Formula  Space group  Case  lab value  Method  Remark  Result
CsICl6  R-3m, rhombohedral  neutral Li interstitial, 32-atom supercell  -  DD-RSH-CAM  doubtful: the cell's symmetry or starting geometry may have kept it from a lower structure  computed widest gap near the Fermi level 1.529 eV; net spin moment of the cell 1 μB; largest spin moment on one atom 0.418 μB
AlIn4P4As  I-4m2, tetragonal  -  -  r²SCAN  -  computed widest gap near the Fermi level 1.175 eV; computed gap between filled and empty levels 1.175 eV
CuRb2Br3  Pnma, orthorhombic  -  -  HSE06  -  computed widest gap near the Fermi level 3.557 eV; computed gap between filled and empty levels 3.557 eV
SnZnAg2S2Te2  Fmm2, orthorhombic  neutral Sn on the Te site, 32-atom supercell  -  HSE06  -  computed widest gap near the Fermi level 0.479 eV; computed gap between filled and empty levels 0.479 eV
NbLaBa2O6  C2/m, monoclinic  -  -  SOGGA  -  computed widest gap near the Fermi level 3.100 eV; computed gap between filled and empty levels 3.100 eV
BeMgSe2  Cm, monoclinic  Se-site Po (next to 1 Be), 1-in-24 replacement  -  HSE06  -  computed widest gap near the Fermi level 3.165 eV; computed gap between filled and empty levels 3.165 eV
CaB2N4H16  C2/m  -  -  HSE06+D3(BJ)  -  computed widest gap near the Fermi level 7.316 eV; computed gap between filled and empty levels 7.316 eV
perovskite SnBaO3  -  Sn-site Se, 1-in-8 replacement  undoped SnBaO3 (perovskite, Pm-3m): band gap = 3.0 eV (approximate)  DD-r2SCANH  -  computed widest gap near the Fermi level 3.878 eV; computed gap between filled and empty levels 3.878 eV
InAg2NaCl6  R3, rhombohedral  -  -  HSE06  -  computed widest gap near the Fermi level 3.509 eV; computed gap between filled and empty levels 3.509 eV
ZnNaP  P63/mmc, hexagonal  Zn-site Ga, 1-in-8 replacement  -  DD-RSH-CAM  doubtful: a missing or small moment may come from starting with too little spin, or none  computed widest gap near the Fermi level 1.276 eV; net spin moment of the cell 0.000 μB; largest spin moment on one atom 0.000 μB
Cd2YSbO6  R3, rhombohedral  -  -  HSE06  -  computed widest gap near the Fermi level 3.496 eV; computed gap between filled and empty levels 3.496 eV
Sr2H3B5O11  C2  neutral B interstitial, 42-atom cell  -  HSE06  -  computed widest gap near the Fermi level 3.971 eV; computed gap between filled and empty levels 2.693 eV; net spin moment of the cell 1 μB; largest spin moment on one atom 0.171 μB
Zn6MgS7  R3m, rhombohedral  -  -  LDA  -  computed widest gap near the Fermi level 1.923 eV; computed gap between filled and empty levels 1.923 eV
delafossite CuGaO2  R-3m  -  band gap = 2.55 eV (powder, optical absorption)  r2SCAN0  -  computed widest gap near the Fermi level 3.657 eV; computed gap between filled and empty levels 3.657 eV
SnSrLi2Se4  I-42m, tetragonal  -  -  HSE06  -  computed widest gap near the Fermi level 2.652 eV; computed gap between filled and empty levels 2.652 eV
HfCrCN  Cm, monoclinic  -  -  HSE06  -  computed widest gap near the Fermi level 0.331 eV; computed gap between filled and empty levels 0.331 eV; largest spin moment on one atom 2.557 μB
RhF3  Fd-3m  O substituting for F, 8.33% O  -  RS-DDH  -  computed widest gap near the Fermi level 3.450 eV; computed gap between filled and empty levels 3.450 eV; net spin moment of the cell 1 μB; largest spin moment on one atom 0.573 μB
ZnCu2SiSTe3  Cm, monoclinic  Zn-site Cd, 1-in-4 replacement  -  GW (G0W0 from r2SCAN)  -  computed widest gap near the Fermi level 0.811 eV; computed gap between filled and empty levels 0.811 eV
HHgOF  P212121, orthorhombic  -  -  HSE06+D3(BJ)  -  computed widest gap near the Fermi level 2.772 eV; computed gap between filled and empty levels 2.772 eV
BaAs2P  C2/m, monoclinic  P-site S, 1-in-8 replacement  -  r²SCAN  -  computed widest gap near the Fermi level 0.340 eV; computed gap between filled and empty levels 0.000 eV
WBa2O3F4  Cc, monoclinic  O-site P (site 2 of 3), 1-in-12 replacement  -  r²SCAN  doubtful  computed widest gap near the Fermi level 1.360 eV
Ga3InTe3Se  P3m1, trigonal  -  -  OFR2  -  computed widest gap near the Fermi level 0.664 eV; computed gap between filled and empty levels 0.664 eV
MgAl2O4  Cmcm  S substituting for O (next to 2 Al and 2 Mg), 1 in 40  -  HSE06  -  computed widest gap near the Fermi level 5.513 eV; computed gap between filled and empty levels 5.513 eV
Ga2Zn3Si3N8  Cmm2, orthorhombic  -  -  LDA  -  computed widest gap near the Fermi level 0.532 eV; computed gap between filled and empty levels 0.532 eV
BaH2Sn2O4  P21/m, monoclinic  -  -  HSE06  -  computed widest gap near the Fermi level 2.765 eV; computed gap between filled and empty levels 2.765 eV
HfCa6S8  Fm-3m, cubic  neutral missing Ca atom, 30-atom supercell  -  r²SCAN  doubtful: the moment doesn't fit the electron count, so bands are partly filled on this k-mesh  computed widest gap near the Fermi level 2.625 eV; computed gap between filled and empty levels 0.000 eV
Cu2BaGeSe4  P3121, trigonal  Cu-site Hg, 1-in-6 replacement  undoped Cu2BaGeSe4 (P3121): optical gap = 1.91 eV (at an unstated temperature)  TASK  doubtful  computed widest gap near the Fermi level 0.640 eV
Al3Ga2Sc3N8  P3m1, trigonal  Ga-site Zn (site 2 of 2), 1-in-6 replacement  -  HSE06  doubtful: the run may have ended in a false, metastable or unconverged electronic or spin state  computed widest gap near the Fermi level 3.187 eV; computed gap between filled and empty levels 0.000 eV; largest spin moment on one atom 0.249 μB
SnCr2ZnO6  R3, rhombohedral  neutral missing Cr atom (site 2 of 2), 40-atom supercell  -  DD-RSH-CAM  -  computed widest gap near the Fermi level 3.355 eV; computed gap between filled and empty levels 3.355 eV; net spin moment of the cell 18 μB; largest spin moment on one atom 2.676 μB
ordered Mg0.875Zn0.125O  Pmmm, orthorhombic  O-site N (site 1 of 4), 1-in-16 replacement  -  HSE06  doubtful: the run may have ended in a false, metastable or unconverged electronic or spin state  computed widest gap near the Fermi level 3.562 eV; computed gap between filled and empty levels 0.075 eV; largest spin moment on one atom 0.541 μB
CaWO4  I41/a  Se substituting for W, 25% Se  -  HSE06  -  computed widest gap near the Fermi level 5.945 eV; computed gap between filled and empty levels 5.945 eV
MgS  Pmmn, orthorhombic  -  -  HSE06  -  computed widest gap near the Fermi level 4.426 eV; computed gap between filled and empty levels 4.426 eV